Computed values

Ti2Cr2Ni4Si7 (I4/mmm); DFT-PBE; magnetic moment per atom: 0.00 μB/atom
ClMn$_{2}$P (P3m1); rev-vdW-DF2; magnetic moment per atom: 0.06 μB/atom
rhombohedral bismuth ferrite (R3c), +0.8% uniaxial strain along [0001]; DFT-PBE (remark: not the ground state); magnetic moment per atom: 0.78 μB/atom [expt.: BiFeO3 (perovskite): saturation moment per atom 0.01 μB (in a saturating field, 5 K, weak ferromagnetism of canted antiferromagnet, epitaxial film, SQUID magnetometry)]
Mn$_{2}$Ni$_{3}$Pd$_{3}$ (P-4m2); DFT-PBE; magnetic moment per atom: 1.25 μB/atom
CoCuNi$_{2}$ (Cmmm); r²SCAN+rVV10; magnetic moment per atom: 0.77 μB/atom
Mn (manganese) (Im-3m); DFT-PBEsol; magnetic moment per atom: 0.64 μB/atom
F$_{3}$LiMn (R-3); DFT-PBEsol; magnetic moment per atom: 0.00 μB/atom
CsMnF$_{3}$ (cesium manganese fluoride) (Pm-3m), on the lattice of RbMnF3; DFT-PBEsol; magnetic moment per atom: 0.00 μB/atom
ScVFe4 (P-3m1); DFT-PBE; magnetic moment per atom: 0.68 μB/atom
HfS$_{8}$Sn$_{2}$V (C2/m), on the lattice of TiVSn2S8; DFT-PBEsol; magnetic moment per atom: 0.10 μB/atom
AlFe$_{2}$Mn (I4/mmm), at 3 GPa; DFT-r2SCAN; magnetic moment per atom: 0.00 μB/atom [expt.: AlFe2Mn (L2_1, Fm-3m) at ambient pressure: saturation moment per atom 0.395 μB]
MnPt (P4/mmm), +3% biaxial strain in the (001) plane; RPBE; magnetic moment per atom: 0.00 μB/atom
Ni$_{3}$O$_{6}$W (R3); PBE+U; magnetic moment per atom: 0.20 μB/atom
B1 terbium arsenide, +1% uniaxial strain along [110]; DFT-r2SCAN; magnetic moment per atom: 3.00 μB/atom
Fe$_{3}$MnNi$_{4}$ (P2/m), -1.5% biaxial strain in the (001) plane; AM05; magnetic moment per atom: 1.39 μB/atom
ordered VSSe$_{0.5}$Te$_{0.5}$ (P3m1); PBE+D3(BJ); magnetic moment per atom: 0.26 μB/atom
CaCu5-type LaNi5 (P6/mmm), -0.5% biaxial strain in the (0001) plane; DFT-r2SCAN; magnetic moment per atom: 0.27 μB/atom
HfO$_{8}$Ti$_{2}$W (P-4m2), +3% biaxial strain in the (110) plane, other dimensions held; DFT-PBEsol; magnetic moment per atom: 0.12 μB/atom
Nb2WVO8 (Cmm2), -4.5% biaxial strain in the (001) plane, other dimensions held; HSEsol; magnetic moment per atom: 0.24 μB/atom
Li2MnFeO4 (C2/c); DFT-r2SCAN; magnetic moment per atom: 0.12 μB/atom
HfNi$_{5}$ (F-43m); DFT-PBE (remark: doubtful); magnetic moment per atom: 0.07 μB/atom
LaPb$_{2}$Ru$_{3}$ (P6/mmm), at 1.5 GPa; vdW-DF2; magnetic moment per atom: 0.04 μB/atom
CdMnTe$_{2}$ (P4/mmm); DFT-HSE06 (remark: not the ground state); magnetic moment per atom: 1.22 μB/atom
MoSe$_{3}$Y (P3m1), +3.6% biaxial strain in the (0001) plane; DFT-r2SCAN; magnetic moment per atom: 0.46 μB/atom
cubic perovskite SrCoO3 (Pm-3m), -0.5% biaxial strain in the (001) plane; DFT-PBEsol; magnetic moment per atom: 0.48 μB/atom [expt.: unstrained SrCoO3 (cubic perovskite, Pm-3m): saturation moment per atom 0.5 μB]
Cu2V2O7 (C2/m), +3.38% shear strain between [100] and [010]; PBE+U; magnetic moment per atom: 0.00 μB/atom
HfSe$_{4}$V (Cmmm), +3% uniaxial strain along [100], other dimensions held; DFT-PBEsol; magnetic moment per atom: 0.17 μB/atom
BiCoPb$_{3}$ (P4$_{2}$/mnm); DFT-PBE; magnetic moment per atom: 0.18 μB/atom
O$_{4}$VW (Cmmm), -0.5% biaxial strain in the (010) plane; DFT-PBE; magnetic moment per atom: 0.35 μB/atom
Mn$_{2}$Se$_{4}$Zn (Fd-3m); DFT-PBE; magnetic moment per atom: 1.13 μB/atom
Al$_{3}$Co$_{4}$Fe (Im-3m); DFT-r2SCAN; magnetic moment per atom: 0.63 μB/atom
CaPbCrNbO6 (F-43m), on the lattice of SrPbCrNbO6; DFT-r2SCAN; magnetic moment per atom: 0.30 μB/atom